Computed values

When WNbS4 (P-6m2, no. 187) is calculated with rev-vdW-DF2, the ρ is 6.035 g/cm3, the mean distance to the closest neighbouring atom is 2.445 Å, the unit cell dimension a is 3.244 Å, the c lattice constant is 12.22 Å and the avg. NN distance at the Nb site (6 neighbors) is 2.459 Å.
When Ga4PAsSb2 (Cm, no. 8) is calculated with DFT-PBE (remark: doubtful: it includes the strain energy of another functional's geometry), the E_form is -0.23 eV/atom.
We ran PET-MAD-S 1.6+D3(BJ) (machine-learned potential) on Ca3SSe2 (P3m1, no. 156) and found that its bulk modulus B is 53 GPa.
We ran DFT-PBE on Ti4NbN5 (C2/m, no. 12) (-2% axial strain in the [100] direction) and found that its volume is 9.8 Å^3/atom.
When a two-dimensional crystal of HfSSe is calculated with hybrid DFT (HSE06), the calculated electronic band gap is 1.43 eV.
When B2 ruthenium aluminide (Pm-3m, no. 221) is calculated with DFT-PBEsol, the unit cell dimension a is 2.976 Å, the ρ is 8.066 g/cm3, the mean distance to the closest neighbouring atom is 2.577 Å, the distance from aluminum to the closest atom in its first coordination shell is 2.577 Å and the longest center-to-vertex distance in the Al coordination polyhedron is 2.577 Å. In the lab, it shows a = 2.992 Å (quoted from Fleischer et al.) and a density of 7.95 g/cm³ (B2).
When stannite-type Cu2CdSnTe4 is calculated with DFT-PBE, the volume is 31.2 Å^3/atom.
When TaCo2Al (P4/mmm, no. 123) is calculated with DFT (r2SCAN), the density of states within about 0.2 eV of the Fermi energy is 0.651 states/eV per atom and the average vF is 4.088 10⁵ m/s.
When cadmium pyroborate (P-1, no. 2) (+1.5% biaxial strain parallel to (010), zero out-of-plane strain) is calculated with PBE+D3 (remark: doubtful), the directional harmonic mean hole mass ⟨1/mh*⟩⁻¹ is 3.876 m_0.
We ran MS2 on CsCl-type RbI (Pm-3m) and found that its bulk modulus B is 13 GPa. Experimentally, RbI (Pm-3m) has a bulk modulus of 13.7 GPa (extrapolated to zero pressure, where this structure is unstable, at 300 K, by x-ray diffraction under compression, on a polycrystal).
When Ba6In2NF (Fm-3m, no. 225) (-2.4% axial strain in the [001] direction) is calculated with PET-MAD-S 1.6 (machine-learned potential), the volume is 34.0 Å^3/atom.
When Pt8GeSi3 (P2/m, no. 10) (biaxially strained by +1% in the (001) plane) is calculated with DFT-PBEsol, the unit cell dimension a is 4.143 Å, the b lattice parameter is 5.628 Å, the c lattice constant is 8.120 Å, the ρ is 15.11 g/cm3, the mean distance to the closest neighbouring atom is 2.454 Å and the distance from silicon to the closest atom in its first coordination shell is 2.431 Å.
We ran WC on Ga6P5As (C222, no. 21) and found that its directional harmonic mean hole mass ⟨1/mh*⟩⁻¹ is 0.176 m_0.
When AgIn2Sn2 (Fmm2, no. 42) is calculated with DFT-PBEsol, the longest center-to-vertex distance in the Ag coordination polyhedron is 3.553 Å.
We ran MACE-MPA-0 (machine-learned potential) on SbGaN2 (P3m1, no. 156) and found that its volume is 17.3 Å^3/atom.
When BaCaHf2O6 (P4/mmm, no. 123) is calculated with PET-OMat-S (machine-learned potential), the volume is 14.3 Å^3/atom.
When Sm2Mn2CoSi5 (Ibam) is calculated with DFT-PBE, the unit cell dimension a is 9.551 Å, the b lattice parameter is 11.94 Å and the c lattice constant is 5.495 Å.
We ran DFT-PBEsol on HgInGaTe4 (I-4) (+2.25% biaxial strain in the (001) plane) and found that its calculated smallest direct gap is 0.516 eV.
When CaZrSn2Si2 (Imm2, no. 44) is calculated with DFT-PBE, the E_form is -0.14 eV/atom.
We ran DFT-PBEsol on monoclinic zirconium dioxide (P2_1/c, no. 14) (at 7.5 GPa) (remark: without LO-TO splitting) and found that its top zone-centre optical mode is 744 cm^-1. In experiments on ZrO2 (monoclinic, P21/c) at ambient pressure, the highest zone-centre phonon is 753 cm⁻¹ (powder, Raman spectroscopy).
We ran DFT-PBE on BaMn2As2 (I4/mmm) (remark: not the ground state) and found that its ρ is 6.435 g/cm3, its mean distance to the closest neighbouring atom is 2.607 Å, its unit cell dimension a is 3.898 Å, its c lattice constant is 13.48 Å and its avg. NN distance at the Mn site (4 neighbors) is 2.416 Å. Experimentally, it has a = 4.169, c = 13.473 Å (tetragonal ThCr2Si2-type, single crystal, 293 K, single-crystal x-ray diffraction).
We ran DFT-PBEsol on 4H-SiC (P63mc) (+0.8% uniaxial strain along [1-100]) (remark: without LO-TO splitting) and found that its top zone-centre optical mode is 905 cm^-1. Experimentally, unstrained SiC (3C (zinc blende), F-43m) has a highest zone-centre phonon of 797.5 cm⁻¹ (292 K, FTIR reflectance).
When titanium disulfide (P-3m1, no. 164) is calculated with r2SCAN+rVV10 (remark: doubtful: the gap is so narrow that the bands may be crossed or inverted), the calculated smallest direct gap is 0.612 eV.
We ran hybrid DFT (HSE06) on InAlO3 (R-3c, no. 167) and found that its calculated smallest direct gap is 3.771 eV.